Simulation summary

[TM] Gd₃ScN in Pm-3m, cubic: electronic density of states near the Fermi level (within about 0.2 eV) = 1.069 states/eV per atom, spin polarisation of the electronic states near the Fermi level = -14.77 %, largest on-site spin moment = 6.941 μ_B
[r2SCAN] LaCu2AsP in I4mm, on the lattice of LaRu2AsP: ρλ along the c-axis = 12.14 10⁻¹⁶ Ω m²
[RS-DDH] SrSiO3 in Pm-3m, -2.4% uniaxial strain along [110]: calculated direct band gap = 6.218 eV
[HSE06] Ga₂AlP₂Sb in I-4m2, tetragonal: calculated VBM–CBM gap = 1.27 eV
[r2SCAN+rVV10+SOC] AuRhIn₂ in P4/mmm, tetragonal: formation energy from the elements = -0.28 eV per atom
[PBEsol] BaCdO₂ in P3₁21, trigonal: min. optical phonon freq. at Γ (imag. as negative) = 23.54 cm⁻¹, direction-averaged optical dielectric constant = 4.552, polarization-averaged long-wavelength refractive index = 2.134, linear birefringence (e-ray index minus o-ray index) = -0.006
[GW (G0W0@r2SCAN)] Cu₂GaScTe₄ in I-4, tetragonal, on the lattice of Cu2GaAlTe4: calculated VBM–CBM gap = 1.32 eV
[PBEsol] inverse perovskite La₃InO, at 1 GPa: calculated VBM–CBM gap = 0.00 eV; vs lab value: La3InO (perovskite, Pm-3m) at ambient pressure: band gap = 0 eV (a metal, no gap)
[PBEsol] ordered Ga₀.₇₅Al₀.₂₅P₀.₂₅As₀.₇₅ in P3m1, trigonal, +2% biaxial strain in the (0001) plane, other dimensions held: calculated VBM–CBM gap = 0.59 eV
[r2SCANh] Li₂MgGeTe₄ in I-4, tetragonal: calculated direct band gap = 2.175 eV
[r2SCAN+rVV10] L12 Pt₃Fe in Pm-3m, cubic: cell volume per atom = 14.5 Å3/atom; vs lab value: volume = 14.42 Å³/atom (diffraction)
[optPBE-vdW] InAl₂B₂N₅ in Imm2, orthorhombic: bulk modulus = 217 GPa